Computed values

Calculations on Pd$_{3}$Cu$_{4}$ [R$\bar{3}$] with SevenNet-0 (machine-learned potential) yield a second-order elastic constant C$_{11}$ of 232.3 GPa, a second-order elastic constant C$_{12}$ of 131.1 GPa, a second-order elastic constant C$_{13}$ of 103.9 GPa, a second-order elastic constant C$_{33}$ of 257.3 GPa and a second-order elastic constant C$_{44}$ of 24.08 GPa. With GGA-PBEsol, we obtain for Ag$_{5}$In [R32] a mean density of states in a window of roughly ±0.4 eV centred on E$_{F}$ of 0.283 states/eV per atom. With DFT-LDA, we obtain for ferroelectric KH$_{2}$PO$_{4}$ a computed max. energy gap near E$_{F}$ of 5.288 eV and a computed energy separation between the highest filled and lowest empty states of 5.288 eV. Measurements on KH2PO4 (tetragonal paraelectric, I-42d) find a band gap of 7.6 eV. With r²SCAN, we obtain for a substitutional indium impurity at the palladium site in TiPd [P4/mmm] (1 in 16) a substitution energy of 0.8 eV. With MACE-MPA-0 (machine-learned potential), we obtain for the (100) surface of NbCo5 [Cmmm] (7.1 Å film) a specific surface energy of 2.4 J m-2. With HSE, we obtain for Zr5Mo [P4/mmm] (remark: doubtful: it includes the strain energy of another functional's geometry) a formation energy of 0.1 eV per atom. With HSE, we obtain for HgP$_{2}$(0 0 1) [P4$_{3}$2$_{1}$2] (9.8 Å film) a computed minimum vertical band gap of 2.022 eV. With AM05, we obtain for Ag$_{3}$SbTe$_{4}$ [C2/m] a mean density of states in a window of roughly ±0.4 eV centred on E$_{F}$ of 0.438 states/eV per atom.